Calculated properties

cubic SrZrO3 by HSE06 -> calculated minimum vertical gap between the valence and conduction bands 5.27 eV, calculated SOC-corrected band gap 4.84 eV
La7Ta3W4O30 (space group P-1) by HSE06 -> calculated minimum vertical gap between the valence and conduction bands 4.96 eV, calculated SOC-corrected band gap 4.85 eV
PbIn4Te7 (space group Pmn21) by HSE06 -> calculated minimum vertical gap between the valence and conduction bands 2.11 eV, calculated SOC-corrected band gap 1.78 eV
Mg2InCr3S8 (space group R-3m) by HSE06 -> calculated minimum vertical gap between the valence and conduction bands 2.74 eV
ordered Sc0.5Al0.5N (space group Pmc21) by r2SCAN -> calculated minimum vertical gap between the valence and conduction bands 3.42 eV
LiTlTi4(PO4)6 (space group R-3) by HSE06 -> calculated minimum vertical gap between the valence and conduction bands 3.87 eV, calculated SOC-corrected band gap 3.82 eV, D_calc 3.51 g/cc, decomposition energy (negative if stable) 18 meV atom⁻¹
MoTeSe (space group P-3m1) by HSE06+D3 -> calculated minimum vertical gap between the valence and conduction bands 1.81 eV, calculated SOC-corrected band gap 0.66 eV, D_calc 8.04 g/cc, decomposition energy (negative if stable) 29 meV atom⁻¹
MnTaO4 (space group P2/c) by HSE06 -> calculated minimum vertical gap between the valence and conduction bands 3.20 eV, D_calc 7.64 g/cc, decomposition energy (negative if stable) 9 meV atom⁻¹
AgMg2GaTe4 (space group I-42m) by HSE06+D3 -> calculated minimum vertical gap between the valence and conduction bands 2.33 eV, calculated SOC-corrected band gap 2.09 eV, D_calc 4.99 g/cc, decomposition energy (negative if stable) 46 meV atom⁻¹
RbTa(PO4)2 (space group C2/m) by HSE06 -> calculated minimum vertical gap between the valence and conduction bands 5.20 eV
Sr2SnO4 (space group P42/ncm) by HSE06 -> calculated minimum vertical gap between the valence and conduction bands 4.66 eV; vs measured: Sr2SnO4 (Cmce): optical gap = 4.6 eV (roughly, at an unstated temperature, by optical absorption)
Sr2La2O5 (space group Cmcm) by HSE06 -> calculated minimum vertical gap between the valence and conduction bands 4.58 eV